formula & space group & system & theory & remark & result & experiment \\
\hline
MgRh & - & (110) film, about 11 Å thick, with Au for the outermost Rh & WC & - & calculated band gap 0.0 eV & - \\
InKS$_2$ & R$\bar{3}$m & - & GGA-PBEsol & - & average volume per atom 24 Å3/atom & InKS2 (C2/c): volume = 27.91 Å³/atom (diffraction) \\
RhLaGe$_3$ (100) & I4mm & 6.6 Å film & DFT-LDA & doubtful: it includes the strain energy of another functional's geometry & surface energy 1.2 J/m^2 & - \\
3R-MoSe2 & R3m & sheet, 1 layer & SCAN & - & valence band maximum below the vacuum level 5.5 eV & - \\
WGeSi & Cmcm & V$_{\mathrm{W}}^{×}$, 36-atom cell & GGA-PBEsol & - & mean outward relaxation of the nearest neighbours around the defect -0.055 Å; displacement d$_{max}$ of the most displaced host atom 0.202 Å & - \\
Hf$_2$TiSi$_6$ & C222 & - & GGA-PBEsol & - & density of states N(E) averaged over approximately E$_F$ ± 0.4 eV 0.394 states/eV per atom & - \\
Sr2ZrSnO6 & I4/m & neutral Zr-on-Sr antisite, 30-atom cell & GGA-PBE & - & mean outward relaxation of the nearest neighbours around the defect -0.193 Å; displacement d$_{max}$ of the most displaced host atom 0.388 Å & - \\
NiCoFe$_2$ (100) & I$\bar{4}$m2 & 6.9 Å film & GGA-PBEsol & - & workfunction 4.6 eV & - \\
Al$_4$Ga$_2$P$_2$Sb$_3$As & P1 & - & MACE-MPA-0+D3(BJ) (machine-learned potential) & - & longitudinal acoustic velocity (polycrystalline average) 5.258 km/s; transverse sound velocity v$_t$ of the polycrystalline aggregate 2.787 km/s; Debye temperature from elastic constants 319.8 K & - \\
Mo3WSi8 & Immm & (010) surface, 7.9 Å film & GGA-PBE & - & surface energy 2.3 J/m^2 & - \\
ZrTiO4 & P2/c & (001) surface, 5.1 Å film & GGA-PBE & - & surface energy 1.0 J/m^2 & - \\
WNbO$_4$ (010) & Cmmm & 14.1 Å film & PET-MAD-S 1.6 (machine-learned potential) & - & surface energy 1.4 J/m^2 & - \\